DFT results

| Formula | Space group | Theory | Remark | Result | measured |
|---|---|---|---|---|---|
| ThBa3Se7 | Imm2 | HSE06 | - | cell length a 5.839 angstrom; cell parameter along the b axis 12.540 angstrom; unit-cell parameter c 9.600 angstrom | - |
| Al3SrLiN4 | P-1 | vdW-DF3-opt2 | - | cell length a 5.845 angstrom; cell parameter along the b axis 7.478 angstrom; unit-cell parameter c 9.929 angstrom; unit cell angle ∠(b, c) 83.61 degrees; unit-cell angle β 76.84 degrees; interaxial angle gamma 79.58 degrees | - |
| D023 Al3Hf | - | PBE0 | - | cell length a 3.981 angstrom; unit-cell parameter c 17.117 angstrom | a = 3.99, c = 17.15 Å (X-ray diffraction) |
| beta-AgI | P63mc | revTPSS | - | cell length a 4.649 angstrom; unit-cell parameter c 7.541 angstrom | a = 4.592, c = 7.51 Å (wurtzite) |
| chalcopyrite InAgS2 | - | rVV10 | - | cell length a 5.957 angstrom; unit-cell parameter c 11.467 angstrom | a = 5.828, c = 11.19 Å (chalcopyrite, L.T., 298 K) |
| Re2O7 | P212121 | PBE | it relaxed far from the starting structure | cell length a 5.632 angstrom; cell parameter along the b axis 13.136 angstrom; unit-cell parameter c 16.662 angstrom | a = 5.448, b = 12.508, c = 15.196 Å (diffraction, on the paper's own axes) |
| CuBaSeF | P4/nmm | RPBE | - | cell length a 4.320 angstrom; unit-cell parameter c 9.378 angstrom | a = 4.239, c = 9.122 Å |
| orthorhombic Ag2SO4 | Fddd | vdW-DF-cx | - | cell length a 5.491 angstrom; cell parameter along the b axis 11.122 angstrom; unit-cell parameter c 12.455 angstrom | a = 5.796, b = 10.224, c = 12.667 Å (diffraction, on the paper's own axes) |
| La2S3 | Pnma | r2SCAN | - | cell length a 7.624 angstrom; unit-cell parameter c 15.908 angstrom | a = 7.66, b = 4.22, c = 15.95 Å (diffraction, on the paper's own axes) |
| CdCl2-type CoCl2 | - | r2SCAN0 | - | cell length a 3.572 angstrom; unit-cell parameter c 17.996 angstrom | a = 3.544 Å (CdCl2 type) |
| Ba4Ag3Ge20 | Pm-3n | rVV10 | - | cell length a 11.095 angstrom | a = 10.847 Å (clathrate type I, 298 K) |
| stephanite (Ag5SbS4) | - | OFR2 | - | cell length a 7.730 angstrom; cell parameter along the b axis 12.225 angstrom; unit-cell parameter c 8.695 angstrom | a = 7.84, b = 12.47, c = 8.54 Å (diffraction, on the paper's own axes) |
| NiLu | Pnma | r2SCAN | - | cell length a 6.949 angstrom; cell parameter along the b axis 4.009 angstrom; unit-cell parameter c 5.317 angstrom | - |
| C15 Ir2Y | Fd-3m | r2SCAN+rVV10 | - | cell length a 7.515 angstrom | a = 7.518 Å (C15) |
| CdI2-type MgI2 | - | LAK | - | cell length a 4.223 angstrom; unit-cell parameter c 7.014 angstrom | a = 4.14 Å (CdI2 type) |
| Al2MgO4 spinel | Fd-3m | optB88-vdW | - | cell length a 8.139 angstrom | a = 8.08 Å |
| MgB4 | Pnma | vdW-DF-cx | - | cell length a 5.456 angstrom; cell parameter along the b axis 4.399 angstrom; unit-cell parameter c 7.461 angstrom | a = 5.464, b = 4.428, c = 7.472 Å (diffraction, on the paper's own axes) |
| Pb5Ge3O11 | P3 | r2SCAN | - | cell length a 10.283 angstrom; unit-cell parameter c 10.727 angstrom | a = 10.19, c = 10.624 Å (ferroelectric, trigonal P3) |
| columbite Nb2CaO6 | - | r2SCAN+D4 | - | cell length a 14.973 angstrom; cell parameter along the b axis 5.752 angstrom; unit-cell parameter c 5.207 angstrom | a = 14.94, b = 5.73, c = 5.22 Å (single crystal, single-crystal X-ray photographs, on the paper's own axes) |
| Heusler InMnNi2 | - | optB88-vdW | - | cell length a 6.045 angstrom | a = 6.07 Å (Cu2MnAl type) |
| perovskite CaCsCl3 | - | SCAN | - | cell length a 5.394 angstrom | a = 5.396 Å (perovskite) |
| hexagonal Fe2P | - | optB86b-vdW | - | cell length a 5.761 angstrom; unit-cell parameter c 3.424 angstrom | a = 5.852, c = 3.453 Å |
| SnVRh2 | I4/mmm | r2SCAN+D4 | - | cell length a 4.103 angstrom; unit-cell parameter c 7.167 angstrom | a = 4.062, c = 7.291 Å (tetragonally distorted Heusler) |
| Tl3AsSe3 | R3m | PBE+D3 | - | cell length a 9.873 angstrom; unit-cell parameter c 7.110 angstrom | a = 9.8, c = 7.08 Å |